compound	space group	system	functional	remark	result	experiment
BiHfSrKO₆	F4̄3m, #216	-	PBEsol	-	mean atomic volume 14 Å^3/atom	-
Zr₂Cd₂P₃Cl₃	C2/m, #12	uniaxial ε_[001] = +3%, ε⊥ = 0	PBE+D3(BJ)	-	calculated lowest direct band-gap energy E_dir 0.812 eV	-
ordered Hf₀.₂₅Ti₀.₇₅O₂	C222, #21	-	r2SCAN	-	mean atomic volume 12 Å^3/atom	-
Cu₃YBa₂O₈	P4/mmm, #123	-1% isotropic strain within the (001) plane	r2SCAN	-	electronic density of states near the Fermi level (within about 0.4 eV) 0.448 states/eV per atom; E_strained − E_unstrained 3.007 meV per atom; mean in-plane stress (negative in compression) -3.596 GPa	-
NiPt₂Co	Cm, #8	-1.5% strain applied along the [100] axis	PBEsol	-	lattice parameter a 8.660 Å; cell length b 2.673 Å; c 4.532 Å; volumetric mass density 16.36 g/cm^3; average nearest-neighbor distance ⟨dNN⟩ 2.564 Å; minimum first-shell distance around Co 2.565 Å	-
PbCu₂O₂	C2/c, #15	-	LDA	doubtful	hole eff. mass (directional harmonic avg.) 1.334 m₀	-
Zn₂Co₆CSe	P4/mmm, #123	-	PBEsol	-	volumetric mass density 7.568 g/cm^3; average nearest-neighbor distance ⟨dNN⟩ 2.075 Å; lattice parameter a 4.019 Å; c 7.814 Å; average distance from the Co site to its first coordination shell 1.956 Å	-
Na5LiF6	C2/m	-0.5% uniaxial strain along [100]	PBE	-	electron effective mass 0.59 m₀	-
Ni₂HfSi₂	I4/mmm, #139	-2.4% isotropic strain within the (001) plane	PBE	-	lattice parameter a 3.663 Å; c 9.932 Å; volumetric mass density 8.775 g/cm^3; average nearest-neighbor distance ⟨dNN⟩ 2.377 Å; minimum first-shell distance around Si 2.263 Å; largest Si–ligand distance in the first coordination shell 2.307 Å	-
CuAl3	Pm-3m	-	PBE+D3(BJ)	-	calculated E_gap 0.0 eV	-
FeNa₄F₇	F4̄3m, #216	-	r2SCAN	-	calculated k-mesh bandgap (can be wider than the actual bandgap, values under 0.1 eV given as 0) 3.01 eV	-
Pb₂NaCsBr₆	P4/mmm, #123	at a pressure of 3 GPa	PBE	-	mean atomic volume 38 Å^3/atom	-
TaCrCuO₄	P4₁22, #91	-	PBE+U	-	maximum local spin moment 3.750 μ_B	-
WTa₃Si₄C₈	I4̄m2, #119	-	PBE	-	electronic density of states near the Fermi level (within about 0.4 eV) 0.535 states/eV per atom	-
Li₂H₂PCl	Pm, #6	-	PBE+D3(BJ)	doubtful	electronic density of states near the Fermi level (within about 0.2 eV) 0.049 states/eV per atom	-
CdGeSe₂	I4/mcm, #140	-	LDA	doubtful: it relaxed to a cell whose proportions differ from the given one's by over 8%	elastic stiffness coefficient c11 -32.32 GPa; elastic stiffness coefficient c12 95.17 GPa; elastic stiffness coefficient c13 40.80 GPa; elastic stiffness coefficient c33 99.66 GPa; elastic stiffness coefficient c44 3.75 GPa	-
ordered W₀.₂₅Mo₀.₇₅Te₂	Pmm2, #25	-	LDA	doubtful	hole eff. mass (directional harmonic avg.) 1.518 m₀	-
lithium gallate (LiGaO₂)	P4/mmm, #123	-0.8% strain applied along the [001] axis	PW91	-	hole eff. mass (directional harmonic avg.) 1.172 m₀	-
CsTiCl3	P63/mmc	-0.5% biaxial strain in the (0001) plane	PBE	doubtful: the k-mesh, or the interpolation on it, may be too coarse	magnetic moment per atom 0.2 μB/atom	-
Sn₃TiS₇Te	R3m, #160	+1.5% isotropic strain within the (0001) plane	PBE	-	strain perpendicular to the (0001) plane -0.906 %	-
Ni₂Pd₃Co	C2/m, #12	uniaxial ε_[001] = -4.5%, ε⊥ = 0	LDA	-	average nearest-neighbor distance ⟨dNN⟩ 2.481 Å; minimum first-shell distance around Pd 2.480 Å; largest Pd–ligand distance in the first coordination shell 2.627 Å	-
ordered AgCl₀.₅I₀.₅	R3̄m, #166	-	GFN1-xTB (tight binding)	-	K0 56 GPa	-
klockmannite copper(II) selenide	P6₃/mmc, #194	-	r2SCAN+D3(BJ)	-	mean atomic volume 19 Å^3/atom	volume 19.31 Å³/atom (diffraction)
C14 Laves phase Mg₂Ba	-	-	r2SCAN	-	mean atomic volume 34 Å^3/atom	volume 34.04 Å³/atom (293 K, diffraction)
YLa	P6̄m2, #187	at a pressure of 8 GPa	r2SCAN	-	mean atomic volume 29 Å^3/atom	-
lead telluride (PbTe)	P6₃/mmc, #194	-	LDA	-	mean atomic volume 33 Å^3/atom	PbTe (Fm-3m): volume 33.36 Å³/atom (120 K, diffraction)
Zn₃MgCa₂O₆	R3, #146	-1% isotropic strain within the (0001) plane	PBE	-	electron effective mass 0.26 m₀	-
L12-ordered Au₃Ag	-	-	PBEsol	-	K0 161 GPa	-
ReTiS₄	P3̄m1, #164	-	optB88-vdW	-	magnetic moment per atom 0.0 μB/atom	-
Sc2TiBiO6	R3	+1.6% biaxial strain in the (11-20) plane	MACE-MPA-0 (machine-learned potential)	-	mean atomic volume 13 Å^3/atom	-
WGeTi	C2/m	-	r2SCAN	-	volumetric mass density 10.39 g/cm^3; average nearest-neighbor distance ⟨dNN⟩ 2.556 Å; lattice parameter a 11.83 Å; cell length b 3.388 Å; c 5.396 Å; lattice angle β of the conventional cell 115.8 deg	-
GaInSc₂O₆	R3, #146	-3% strain applied along the [0001] axis	r2SCAN	-	calculated E_gap 3.9 eV	-